We ran mBJ on Na2H3CO4F (space group P21/m) (ε_biax = +2% in the (010) plane) and found that its theoretical band gap Eg is 8.56 eV.
We ran r²SCAN+D3(BJ) on SnGeS2Se2 (space group Pm) and found that its theoretical band gap Eg is 0.59 eV.
When MgZnO2 (space group P4/mmm) (-2.4% uniaxial strain along [110]) is calculated with HSE06@PBE, the theoretical band gap Eg is 3.29 eV. Measurements on MgZnO2 (alloy, P63mc) find a band gap of 4.5 eV (film).
We ran PBE0@PBE on hexagonal La2O3 (space group P-3m1) (ε_biax = -3% in the (0001) plane) (remark: doubtful: the step to a band edge, which was taken from another method's bands, may not hold here) and found that its theoretical band gap Eg is 6.38 eV. Experiment gives unstrained La2O3 (P-3m1) a band gap of 5.5 eV (optical edge).
When LaCs3Br6 (space group Fm-3m) is calculated with DFT (PBEsol), the theoretical band gap Eg is 4.06 eV.
We ran DFT (PBEsol) on M'-TaLuO4 (+0.5% [010] uniaxial strain) and found that its theoretical band gap Eg is 4.00 eV.
We ran DFT (r2SCAN) on AlRuNb4C2 (space group P-3m1) (+2.25% [0001]/[11-20] shear strain) and found that its theoretical band gap Eg is 0.00 eV.
When rock-salt RbI (P = 0.5 GPa) is calculated with HSE06@PBE, the theoretical band gap Eg is 4.83 eV. Measurements on RbI (rocksalt, Fm-3m) at ambient pressure find a band gap of 6.1 eV.
We ran HSE06@PBE on ordered In0.375Ga0.625P (space group P3m1) and found that its theoretical band gap Eg is 1.34 eV.
We ran hybrid DFT (HSE06) on MnCaLi3As3 (space group R-3) and found that its theoretical band gap Eg is 0.24 eV.
When ordered AlSe0.5S0.5 (space group P-3m1) is calculated with PBE+D3(BJ), the theoretical band gap Eg is 1.22 eV.
When NbTaTiC3 (space group I4mm) (ε_biax = -1.6% in the (001) plane) is calculated with DFT (r2SCAN), the theoretical band gap Eg is 0.00 eV.